crystal & space group & functional & result & measured \\
\hline
RaYMn$_2$O$_5$ & P222$_1$, no. 17 & r2SCAN & volume 13.7 Å³/atom & - \\
marcasite CrSb$_2$ & - & PBE & largest atomic moment 2.59 μB; magnetisation 0.00 T; size of the spin polarisation at Fermi level 0.0 %; lead of parallel spins over the best other order -154.3 meV per magnetic atom & ordered moment = 1.94 μB (marcasite/loellingite type, for Cr, 4 K, neutron diffraction); CrSb2 (I4/mcm): saturation moment per atom = 0.4 μB (saturation moment) \\
YCoTe & F$\bar{4}$3m, no. 216 & r2SCAN+rVV10 & net magnetic moment 0.00 μB/atom & - \\
CsKS & P4/nmm & derived from G0W0 with the Bethe-Salpeter equation (from r2SCAN) & calculated mismatch between the optical gap and 3.1 eV 0.67 eV & - \\
Mn$_2$Pd$_3$Ag$_{15}$ & R$\bar{3}$m, no. 166 & r2SCAN & formation energy -0.08 eV/atom & - \\
Sc$_2$NiSi$_2$ & Immm, no. 71 & r2SCAN & formation energy -0.82 eV/atom & - \\
Na$_2$CuP & P6$_3$/mmc, no. 194 & r2SCAN+rVV10 & net magnetic moment 0.00 μB/atom & - \\
CaLa$_2$O$_4$ & R$\bar{3}$m, no. 166 & PBE & volume 16.3 Å³/atom & - \\